Simulation summary

We ran DFT-PBEsol on In<sub>2</sub>Ga<sub>3</sub>AlP<sub>6</sub> (No. 8) and found that its volume is 21.8 Å³/atom.
We ran DFT-r2SCAN on Sb2Si2O7 (Fd-3m) and found that its volume is 10.4 Å³/atom.
When Ge2BiSbTe5 (R3m) (-1.6% biaxial strain in the (0001) plane) is calculated with DFT (LDA), the volume is 29.2 Å³/atom.
We ran PET-OMat-S (machine-learned potential) on Ni<sub>2</sub>AgCu<sub>3</sub> (No. 6) (+1.2% equibiaxial strain in (001)) and found that its volume is 12.6 Å³/atom.
We ran RPBE on AlBNAs (R3m) and found that its volume is 12.9 Å³/atom.
When Cs<sub>2</sub>AuGaI<sub>6</sub> (No. 123) is calculated with DFT-r2SCAN, the volume is 39.5 Å³/atom.
When LuGaO3 (C2/m) is calculated with DFT-PBE (remark: doubtful), the volume is 12.1 Å³/atom.
In the lab, WSe2 (P63/mmc) shows a volume of 20.15 Å³/atom (diffraction). When WSe<sub>2</sub> (tungsten(IV) selenide) (No. 136) is calculated with DFT-r2SCAN, the volume is 21.4 Å³/atom.